{"formula": "Cd4SSe3", "sg": "Pmm2", "xc": "Stillinger-Weber (force field)", "volume [Å³ per atom]": 26.9}
{"formula": "ordered W₀.₅Mo₀.₅Te₂", "sg": "Pm, monoclinic", "case": "2D sheet, 2 layers thick", "xc": "PBE+D3(BJ)", "cleavage energy [J/m²]": 0.59}
{"formula": "TaW", "sg": "Cmmm, orthorhombic", "case": "Vac(W)× center, supercell of 32 atoms, under tungsten-rich conditions", "xc": "MACE-MPA-0 (machine-learned potential)", "defect formation energy [eV]": 3.74}
{"formula": "calcium copper oxychloride(1 0 0) surface", "sg": "I4/mmm, tetragonal", "case": "5.7 Å thick", "xc": "PBE", "density of states within about 0.2 eV of the Fermi level [states/eV per atom]": 0.305}
{"formula": "fcc cadmium", "xc": "PBEsol", "volume [Å³ per atom]": 21.0, "lab value": "Cd (P63/mmc): volume = 21.59 Å³/atom (diffraction)"}
{"formula": "Zn₆Ga₂AlBN₈", "sg": "P1, triclinic", "xc": "PBE+D3(BJ)", "hole mass (harmonic mean over directions) [m_e]": 0.998, "energy of mixing from Zn3GaAlN4 and Zn3GaBN4 in the Cc structure [meV/atom]": -1.100}
{"formula": "ordered In₀.₅Ga₀.₅Se", "sg": "P3m1, trigonal", "case": "2D sheet, 3 layers thick", "xc": "r2SCAN+D4", "remark": "doubtful", "electron affinity [eV]": 4.81}
{"formula": "In₈Ga₄PNSb₁₀", "sg": "P3m1, trigonal", "xc": "PBE", "remark": "doubtful: it includes the strain energy of another functional's geometry", "energy of mixing from In4Ga2PSb5 and In4Ga2NSb5 in the P3m1 structure [meV/atom]": 1.243}
{"formula": "ordered Sn₀.₂₅Ge₀.₇₅", "sg": "P4̄m2, tetragonal", "case": "Vac(Ge)× center (next to 2 Ge and 2 Sn), 32-atom host supercell", "xc": "rev-vdW-DF2", "density of states within about 0.4 eV of the Fermi level [states/eV per atom]": 0.253}
{"formula": "silver(II,III) oxide(0 1 0) surface", "sg": "P2₁/c, monoclinic", "case": "4.6 Å thick", "xc": "MACE-MPA-0 (machine-learned potential)", "surface energy [J/m²]": 0.74}
{"formula": "ZrNbMo₄S₁₂", "sg": "Cm, monoclinic", "xc": "PBE+D3(BJ)", "mean distance from Nb to its 6 nearest neighbours [Å]": 2.454, "mean distance from Zr to its 6 nearest neighbours [Å]": 2.530}
{"formula": "La₂CdSi(0 1 0) surface", "sg": "Amm2, orthorhombic", "case": "9.1 Å thick", "xc": "PBE+D3(BJ)", "work function [eV]": 2.88}
{"formula": "D019 Mg₃Sn", "xc": "MACE-MPA-0 (machine-learned potential)", "volume [Å³ per atom]": 22.8}
{"formula": "rutile SnO2", "sg": "P42/mnm", "xc": "PBE+D3", "computed band gap [eV]": 0.33, "lab value": "band gap = 3.5 eV (n-type electrode)"}
{"formula": "β-InSe", "sg": "P63/mmc", "case": "Cl substituting for Se, 1 in 16", "xc": "optB88-vdW", "remark": "doubtful: the moment doesn't fit the electron count, so bands are partly filled on this k-mesh", "net spin moment of the cell [μB]": 0.555, "largest spin moment on one atom [μB]": 0.087}
{"formula": "PtHg₂GaPb₂", "sg": "R3̄m, rhombohedral", "xc": "SevenNet-0 (machine-learned potential)", "remark": "doubtful: it relaxed to a cell whose proportions differ from the given one's by over 8%", "shear modulus (Hill average) [GPa]": 6.03, "Young's modulus (Hill average) [GPa]": 17.14, "elastic constant C11 [GPa]": 48.88, "elastic constant C12 [GPa]": 35.04, "elastic constant C13 [GPa]": 32.88, "elastic constant C33 [GPa]": 35.08}